First-principles data

Compound & Symmetry & System & Theory & Result & experimental value \\
\hline
Ti$_2$ScN$_2$ & Immm, #71 & - & DFT-PBEsol & longitudinal speed of sound in a polycrystal 8.780 km/s; transverse speed of sound in a polycrystal 5.337 km/s; elastic Debye temperature 765.1 K & - \\
CaAl2S4 & R-3m & - & vdW-DF3-opt2 & lowest optical phonon at the zone centre (negative if imaginary) 56.48 cm⁻¹ & - \\
Cd2HgBe2Te5 & R3m & - & DFT-HSE06 & volume 29.9 Å³ per atom & - \\
YInO$_2$ & R-3m, #166 & - & DFT-PBEsol & formation energy -1.68 eV per atom & - \\
AlZnPdRh & P4mm, #99 & lattice fixed to that of RhPdZnGa & DFT-r2SCAN & resistivity from phonons at 300 K (in the basal plane) 6.682 μΩ cm; resistivity from phonons at 300 K (along c) 9.229 μΩ cm; electron-phonon coupling constant λ 0.191; electrons' mean free path at 300 K 24.24 nm & - \\
FeCeGe$_3$ & I4mm, #107 & at 7.5 gigapascals & LDA (VWN) & calculated band gap 0.00 eV & FeCeGe3 (I4mm) at ambient pressure: band gap = 0 eV (a metal, no gap) \\
rock salt scandium monosulfide & - & uniaxially strained by +2.4% along [110] & DFT (LDA) & density of states within about 0.2 eV of the Fermi level 0.482 states/eV per atom; mean Fermi velocity 7.665 10⁵ m/s; energy relative to the unstrained cell 3.984 meV/atom; uniaxial stress, positive in tension 3.127 GPa & - \\
CaMgTe2 & R-3m & - & GLLB-SC & hole mass (harmonic mean over directions) 0.408 m_e & - \\
β-MoGe2 & I4/mmm & +4.5% shear strain between [001] and [100] & r2SCAN+D3(BJ)-ATM & density of states within about 0.2 eV of the Fermi level 0.164 states/eV per atom; mean Fermi velocity 4.353 10⁵ m/s; energy relative to the unstrained cell 15.67 meV/atom; shear stress 7.451 GPa & - \\
Ag$_2$Nb$_3$ & I4/mmm, #139 & - & DFT-PBEsol & density of states within about 0.2 eV of the Fermi level 0.671 states/eV per atom; shear modulus (Hill average) 63.30 GPa; Young's modulus (Hill average) 168.2 GPa; elastic constant C11 233.1 GPa; elastic constant C12 145.4 GPa; elastic constant C13 121.6 GPa & - \\
GaAuZr & F-43m, #216 & uniaxially strained by -0.75% along [001] & r2SCAN+rVV10 & energy relative to the unstrained cell 0.382 meV/atom; uniaxial stress, positive in tension -0.795 GPa & - \\
Mg$_2$ScSb & P4/mmm, #123 & - & PET-OMAD-S (machine-learned potential) & shear modulus (Hill average) 22.13 GPa; Young's modulus (Hill average) 57.89 GPa; elastic constant C11 77.80 GPa; elastic constant C12 64.81 GPa; elastic constant C13 27.04 GPa; elastic constant C33 70.63 GPa & - \\
Ca4Bi2O & I4/mmm & - & DFT-HSE06 & calculated band gap 1.46 eV & - \\
ScBrI$_2$ & P2$_1$/m, #11 & - & DFT-PBEsol & lowest optical phonon at the zone centre (negative if imaginary) 26.55 cm⁻¹; mean electronic relative permittivity 4.851; long-wavelength refractive index (mean over directions) 2.202 & - \\
NiAs-type niobium monosulfide & - & uniaxially strained by +2% along [1-100] & r2SCAN+SOC & volume 15.7 Å³ per atom & unstrained NbS (P63/mmc): volume = 15.42 Å³/atom (diffraction) \\
Al$_3$MoTi$_4$ & I4/mmm, #139 & - & DFT-PBEsol & density of states within about 0.2 eV of the Fermi level 0.812 states/eV per atom; shear modulus (Hill average) 48.19 GPa; Young's modulus (Hill average) 129.4 GPa; elastic constant C11 230.2 GPa; elastic constant C12 51.96 GPa; elastic constant C13 129.7 GPa & - \\